Simulation summary

HSE06 hybrid DFT predicts that K2ThF6 (P-62m) has a theoretical direct band gap of 9.115 eV. HSE06 hybrid DFT gives Cd4MgHgBe2Te8 (Imm2) a theoretical direct band gap of 1.690 eV and an orientationally averaged effective hole mass (harmonic average) of 0.272 mₑ. HSE06 hybrid DFT predicts that Nb2O5 (C2/m) (+3% [001]/[010] shear strain) has a theoretical direct band gap of 4.263 eV, an energy difference ΔE with respect to the unstrained lattice of 1.077 meV atom⁻¹ and a tangential stress of 0.647 GPa. In experiments on unstrained Nb2O5 (orthorhombic, Pbam), the band gap is 3.5 eV. HSE06+D3(BJ) gives Sb2SSe2 (P-3m1) a theoretical direct band gap of 0.391 eV. In experiments on Sb2SSe2 (alloy, Pnma), the band gap is 1.25 eV (nanostructure, optical absorption). r2SCAN meta-GGA gives MgC2 (P42/mnm) (biaxially strained by +0.75% in the (110) plane) a theoretical direct band gap of 3.275 eV. DFT-LDA predicts that 2H-WTe2 (P63/mmc) (at 2 GPa) has a theoretical direct band gap of 1.028 eV. HSE06 hybrid DFT gives TiZr3O8 (P-4m2) (on the lattice of HfZr3O8) a theoretical direct band gap of 3.809 eV. B3LYP predicts that MgPbHg2Te4 (I-42m) (same cell size and shape as MgCdHg2Te4) has a theoretical direct band gap of 1.968 eV.